Calculated properties

crystal, symmetry, lab value, functional, result
orthorhombic FeLaO3, -, formation enthalpy = -1351 kJ/mol (compiled experimental thermochemistry), r2SCANh, heat of formation -2.9 eV per atom
A15 GaV3, -, -, RPBE, spin contribution to the V magnetic moment 0.26 μ_B
Sn5Cu6, "C2/c, monoclinic", "shear modulus = 32.68 GPa (293 K, from Young's modulus and Poisson's ratio measured in compression), Young's modulus = 94.4 GPa (ultrasonic pulse-echo), Poisson's ratio = 0.31 (ultrasonic pulse-echo)", BLYP, shear modulus of a randomly oriented polycrystal 22.9 GPa; Young's modulus (isotropic average) 61.0 GPa; orientation-averaged Poisson's ratio 0.331; elastic tensor component C11 95.9 GPa; elastic tensor component C12 40.9 GPa; elastic tensor component C13 45.1 GPa
InBa3S4Cl, "I4/mcm, tetragonal", "a = 8.361, c = 14.381 Å (296 K, diffraction)", MS2, a-axis length 8.376 Å; cell length c 14.451 Å